compound & symmetry & case & functional & remark & net magnetic moment [μB/atom] & measured \\
\hline
Mn$_3$Fe$_3$GaGe & P4mm, #99 & +2.25% biaxial strain in the (001) plane, other dimensions held & DFT (PBEsol) & - & 1.57 & - \\
CoI$_2$ & P$\bar{3}$m1, #164 & - & HSE06 hybrid DFT & doubtful: the run may have ended in a false, metastable or unconverged electronic or spin state & 0.33 & - \\
TiBiFe2O6 & R3 & -2.4% uniaxial strain along [0001] & DFT (PBEsol) & - & 0.00 & - \\
Co6Pd & C2/m & - & DFT (PBEsol) & - & 1.46 & - \\
LiNiZr$_2$F$_{11}$ & C2/m, #12 & - & PBE+U & - & 0.13 & - \\
LaCo$_2$GeSi & P4/nmm, #129 & - & DFT (PBE) & - & 0.06 & - \\
RbGaCrO4 & Imm2 & - & PBE+U & - & 0.29 & - \\
SrFe$_2$ZrO$_6$ & P4/mmm, #123 & at 12 GPa & DFT (PBEsol) & - & 0.32 & - \\
zincochromite (ZnCr$_2$O$_4$) & - & -2.4% biaxial strain in the (001) plane & r2SCAN meta-GGA & not the ground state & 0.86 & - \\
HfMnGe & P$\bar{6}$2m, #189 & +1.5% uniaxial strain along [0001], other dimensions held & DFT (PBEsol) & - & 0.72 & - \\
LiCaCrF6 & P-31c & spins ferromagnetic & DFT (PBE) & - & 0.33 & - \\
NiMn & P4/mmm, #123 & -1.5% uniaxial strain along [001] & DFT (PBEsol) & - & 0.00 & - \\
Na$_2$NiV$_2$O$_7$ & P1, #1 & - & r2SCAN meta-GGA & - & 0.17 & - \\
Co$_2$Ni$_2$Ag & R$\bar{3}$m, #166 & - & r2SCAN meta-GGA & - & 1.02 & - \\
K2Mn9O19 & C2/m & - & PBE+U & - & 0.90 & - \\
L10 NiFe & P4/mmm & at 5 GPa & DFT (PBEsol) & - & 1.63 & Fe0.5Ni0.5 (alloy, Fm-3m) at ambient pressure: saturation moment per atom = 1.69 μB (experimental value quoted from Swartzendruber et al.) \\
La2FeScO6 & R-3 & - & LDA+U & not the ground state & 0.50 & - \\
Mn$_3$P$_2$O$_{10}$ & P2$_1$/c, #14 & - & r2SCAN meta-GGA & - & 0.73 & - \\
B2 TiCu & - & - & DFT (PBE) & - & 0.45 & - \\
HFeO2 & Pmn21 & - & rSCAN & - & 0.25 & - \\
MnPtCo2 & P4mm & - & DFT-LDA & - & 1.58 & - \\
GdYO$_2$ & R3m, #160 & -2% biaxial strain in the (0001) plane & DFT (PBE) & - & 2.11 & - \\
CoCu & P$\bar{6}$m2, #187 & - & LAK & - & 0.90 & - \\
FeCoPtNi & Pmm2, #25 & - & vdW-DF-C09 & - & 1.36 & Fe0.25Co0.25Ni0.25Pt0.25 (alloy, Fm-3m): saturation moment per atom = 1.464 μB (magnetization isotherm at 50 K) \\
TiAs & P63/mmc & - & DFT (PBEsol) & - & 0.14 & - \\
TiCo2Ni & P4/mmm & +0.8% biaxial strain in the (100) plane & r2SCAN meta-GGA & doubtful & 0.45 & - \\
layered Li$_2$MnO$_3$ & - & - & PBE+U & - & 0.00 & - \\
spinel Co$_3$O$_4$ & - & - & vdW-DF-cx & not the ground state & 0.42 & - \\
BaSrMn$_2$O$_6$ & P$\bar{6}$m2, #187 & - & LDA+U & not the ground state & 0.60 & - \\
Ni$_4$ZnO$_5$ & Immm, #71 & - & DFT (PBE) & - & 0.73 & - \\
CoFe & Cm & +2.4% uniaxial strain along [100] & DFT (PBEsol) & - & 2.16 & unstrained CoFe (ordered CsCl type, Pm-3m): saturation moment per atom = 2.5 μB (298 K, atomically ordered, approximate value) \\
Mn$_3$InC & Pm$\bar{3}$m, #221 & on the lattice of Ti3InC & DFT (PBE) & - & 1.97 & - \\